{"formula": "rhombohedral NaAg2InCl6", "sg": "R3", "xc": "r2SCAN+SOC", "E_f [eV atom⁻¹]": -1.23}
{"formula": "monoclinic Sr2ZnPbS4", "sg": "P2/m", "xc": "LDA", "CBM effective mass [m_e]": 0.23}
{"formula": "monoclinic Ca2Pb3O8", "sg": "C2/m", "case": "at 15 GPa", "xc": "r²SCAN", "remark": "without LO-TO splitting", "highest optical phonon frequency at Γ [1/cm]": 629}
{"formula": "tetragonal IrCuZnAl", "sg": "I-4m2", "xc": "PET-OMAD-S (machine-learned potential)", "elastic tensor component C44 [GPa]": 82.08, "ν (Hill average)": 0.317, "polycrystalline P-wave velocity [km/s]": 4.893, "polycrystalline transverse sound velocity [km/s]": 2.532, "Debye temperature derived from elastic moduli [K]": 358.3}
{"formula": "trigonal MgCd2Bi2", "sg": "P-3m1", "xc": "MACE-MPA-0 (machine-learned potential)", "softest optical mode frequency at q = 0 (negative if unstable) [1/cm]": 34.86}
{"formula": "trigonal In4NSb3", "sg": "P3m1", "xc": "vdW-DF", "E_f [eV atom⁻¹]": 0.12}
{"formula": "KIrS2", "sg": "P-3m1", "xc": "r2SCAN+SOC", "atomic volume [Å³ per atom]": 20.4}
{"formula": "hexagonal Pd2AgZn6", "sg": "P-62m", "xc": "r²SCAN", "density ρ [g/cm^3]": 9.013, "average nearest-neighbor distance [Å]": 2.630, "cell length a [Å]": 7.419, "cell parameter along the c axis [Å]": 2.756, "avg. NN distance at the Ag site (11 neighbors) [Å]": 2.712}
{"formula": "cubic LiBC4P4", "sg": "P-43m", "xc": "HSE06", "calculated bandgap [eV]": 4.06}
{"formula": "monoclinic MgV2O6", "sg": "C2/m", "xc": "HSE06", "remark": "doubtful: a label or description may not fit the structure that was computed", "calculated bandgap [eV]": 4.10}
{"formula": "monoclinic Rb2K2Ag2AsP", "sg": "Pm", "xc": "PBEsol", "bulk modulus B [GPa]": 22}
{"formula": "hexagonal Co5PtCu6", "sg": "P-62m", "xc": "MACE-MPA-0 (machine-learned potential)", "E_f [eV atom⁻¹]": 0.09}
{"formula": "orthorhombic Sn2HfSiO8", "sg": "Cmmm", "xc": "PBEsol", "harmonic average of the effective mass of holes over crystal directions [m_e]": 1.767, "Voigt–Reuss–Hill shear modulus [GPa]": 110.6, "VRH Young's modulus [GPa]": 284.0, "ν (Hill average)": 0.284, "polycrystalline P-wave velocity [km/s]": 7.161}
{"formula": "L12 Ni3Ge", "sg": "Pm-3m", "case": "uniaxial strain ∥ [111]: -0.8%", "xc": "LDA", "mean density of states in a window of roughly ±0.2 eV centred on EF [states/eV per atom]": 0.556, "average vF [10⁵ m/s]": 1.479, "strain energy [meV per atom]": 0.736, "axial stress under uniaxial loading (tensile positive) [GPa]": -2.624}
{"formula": "In4AlP4Sb", "sg": "Imm2", "xc": "r²SCAN", "softest optical mode frequency at q = 0 (negative if unstable) [1/cm]": 39.36, "directionally averaged lattice thermal conductivity κL at room temperature [W/mK]": 13.52, "direction-averaged lattice contribution to the thermal conductivity at room temperature with every element isotopically pure [W/mK]": 13.57}
{"formula": "Mg3CaO4", "sg": "Pmmm", "xc": "PET-OMat-S+D3(BJ) (machine-learned potential)", "atomic volume [Å³ per atom]": 10.5}
{"formula": "orthorhombic Sr2CdBi2", "sg": "Cmc21", "xc": "PBEsol", "remark": "without LO-TO splitting", "highest optical phonon frequency at Γ [1/cm]": 146}
{"formula": "wolframite-type GaTaO4", "xc": "r²SCAN", "static εr": 21.3}
{"formula": "tetragonal SrRh2P2", "sg": "I4/mmm", "case": "keeping the BaRh2P2 lattice", "xc": "PBEsol", "average nearest-neighbor distance [Å]": 2.544, "avg. NN distance at the Sr site (20 neighbors) [Å]": 3.585}
{"formula": "tetragonal NiPdSi4", "sg": "P4/mmm", "xc": "OFR2", "mean density of states in a window of roughly ±0.4 eV centred on EF [states/eV per atom]": 0.296}
{"formula": "tetragonal Ba2TiTaO6", "sg": "P4/mmm", "xc": "HSE06", "remark": "doubtful: it includes the strain energy of another functional's geometry", "E_f [eV atom⁻¹]": -3.11}
{"formula": "hexagonal Ni6Ge2Si", "sg": "P-6", "xc": "MACE-MPA-0 (machine-learned potential)", "atomic volume [Å³ per atom]": 11.6}
{"formula": "cubic Fr2PdH6", "sg": "Fm-3m", "case": "at 3 GPa", "xc": "PBEsol", "static εr": 5.5}
{"formula": "cubic Ag3PSe4", "sg": "P-43m", "xc": "HSE06", "atomic volume [Å³ per atom]": 25.7}
{"formula": "triclinic AgC2S2O6F6", "sg": "P-1", "xc": "rVV10", "E_f [eV atom⁻¹]": -1.29}
{"formula": "tetragonal MgAl2GeN4", "sg": "I-4", "xc": "PET-MAD-S 1.6 (machine-learned potential)", "remark": "without LO-TO splitting", "highest optical phonon frequency at Γ [1/cm]": 728}
{"formula": "cubic InN", "sg": "F-43m", "case": "under biaxial strain of -1.5% in the (110) plane", "xc": "HSE06", "calculated smallest direct gap [eV]": 0.555, "strain energy [meV per atom]": 6.518, "mean in-plane stress (negative in compression) [GPa]": -4.301, "experiment": "unstrained InN (zincblende, F-43m): band gap = 0.61 eV (direct)"}
{"formula": "orthorhombic Ca4SeS2Te", "sg": "Pmmm", "xc": "PET-MAD-S 1.6 (machine-learned potential)", "E_f [eV atom⁻¹]": -2.25}
{"formula": "tetragonal BaSrLa4Mg2O10", "sg": "I422", "xc": "PBEsol", "atomic volume [Å³ per atom]": 14.8}
{"formula": "monoclinic GaAlInB2N5", "sg": "Cm", "xc": "r²SCAN", "static εr": 17.6}
{"formula": "CsK2ScP2O8", "sg": "P-3m1", "case": "+2.4% uniaxial strain along [11-20]", "xc": "PBEsol", "atomic volume [Å³ per atom]": 14.7, "experiment": "unstrained CsK2ScP2O8 (P-3m1): volume = 14.72 Å³/atom (293 K, diffraction)"}
{"formula": "tetragonal CaCo2Si2", "sg": "I4/mmm", "case": "under biaxial strain of -1.2% in the (001) plane", "xc": "r²SCAN", "remark": "without LO-TO splitting", "highest optical phonon frequency at Γ [1/cm]": 415}